Computed values

In experiments on Bi (R-3m), the volume is 35.07 Å³/atom (78 K, diffraction).
Q: What does PBE give for bismuth [P63/mmc, #194]?
A: The volume is 32 Å3/atom.

Q: What does PET-OMAD-S (machine-learned potential) give for LuRe6Sn6 [P6/mmm] (-2.4% biaxial strain in the (0001) plane)?
A: The volume is 18 Å3/atom.

In experiments on unstrained TiAl2 (Cmmm), the volume is 16.09 Å³/atom (diffraction).
Q: What does PBEsol give for TiAl2 [Cmmm] (-3.6% biaxial strain in the (001) plane)?
A: The volume is 15 Å3/atom.

Experiment gives LaS (Fm-3m) at ambient pressure a volume of 25.08 Å³/atom (diffraction).
Q: What does PBEsol give for B1 lanthanum monosulfide (at 1 GPa)?
A: The volume is 24 Å3/atom.